With r2SCAN, we obtain for lanthanum scandium oxide (LaScO₃) (#148) an average volume per atom of 14 A^3/atom. Measurements on LaScO3 (Pnma) find a volume of 13.31 Å³/atom (diffraction).
Calculations on TaAu₂Cu (#99) with PBEsol yield a density of states N(E) averaged over approximately E_F ± 0.2 eV of 0.609 states/eV per atom, a ⟨v_F⟩ of 4.792 10⁵ m/s, a Hill-averaged shear modulus G_H of 47.62 GPa, a VRH Young's modulus of 131.7 GPa, a C11 of 248.4 GPa and a C12 of 150.3 GPa.
Calculations on the point defect Hf_Mg⁰ in MgHfPd₂ (#194) (simulation box of 32 atoms) with r2SCAN yield a density of states N(E) averaged over approximately E_F ± 0.4 eV of 0.579 states/eV per atom.
With r2SCAN, we obtain for Cd substituting for Mg in CaMg4Pd2 (P42/mnm) (1 in 16) an energy of substitution of -0.1 eV.
Calculations on La7YO12 (Pm) with PBEsol yield an average volume per atom of 15 A^3/atom.
Calculations on a (110)-cut slab of TiAg₂Al (thickness of about 8 Å, with substitution of the outermost Ti by Ta) with PBEsol yield a mean nearest-neighbour distance of 2.668 Å, a distance between the outermost atomic planes of 6.749 Å and a nearest-neighbor distance between a substituted site and the rest of the film of 2.730 Å.
Calculations on the point defect S_Cr⁰ in Cr₂AgS₄ (#141) (simulation box of 28 atoms) with r2SCAN yield an average outward relaxation of the first-neighbor shell around the defect of -0.005 Å and a maximum change in position of a host atom of 0.029 Å.
With HSE06, we obtain for the (110) face of Sr₃CaZn₂ (#123) (slab thickness = 5.5 Å) an electron work function of 2.6 eV.
Calculations on Ni substituting for Pt in PtN2 (Pa-3) (1 in 16) with HSE06 (remark: doubtful: it includes the strain energy of another functional's geometry) yield an energy of substitution of 0.3 eV.
With vdW-DF-C09, we obtain for LiBaAlF₆ (#149) (remark: doubtful: it includes the strain energy of another functional's geometry) a formation energy per atom of -3.7 eV per atom.
With PBEsol, we obtain for Zr₃Ti₃Sn₂Pb (#189) an average volume per atom of 21 A^3/atom.
Calculations on Ca₂LaY (#99) with PBEsol yield a lowest zone-centre optic mode frequency (negative when imaginary) of 75.97 cm^-1.
Calculations on a neutral As vacancy (site 1 of 4) in Ga3BAs4 (P1) (32-atom cell) with HSE06 yield a computed largest E_g near the Fermi energy of 0.755 eV and a computed HOMO-LUMO energy gap ΔE_HL of 0.000 eV.
With LDA, we obtain for the point defect Ir_Ga⁰ (site 1 of 2) in MgScIr₄Ga₂ (#123) (simulation box of 32 atoms) a density of states N(E) averaged over approximately E_F ± 0.4 eV of 0.394 states/eV per atom.
Calculations on the point defect In_Cd (site 3 of 6) in Cd₃SSe₂ (#156) (1 of 18 replaced) with optB86b-vdW (remark: doubtful: the moment doesn't fit the electron count, so bands are partly filled on this k-mesh) yield a total spin magnetic moment of the cell of 0.555 μ_B and a max. atomic spin moment m_s of 0.057 μ_B.
With PBEsol+DMFT, we obtain for the point defect Ge_Al in CrFe₂AlB₄ (#47) (1 of 4 replaced) a largest persistent d-electron local moment in the paramagnet of 0.807 μ_B and a max. instantaneous d moment of 1.937 μ_B.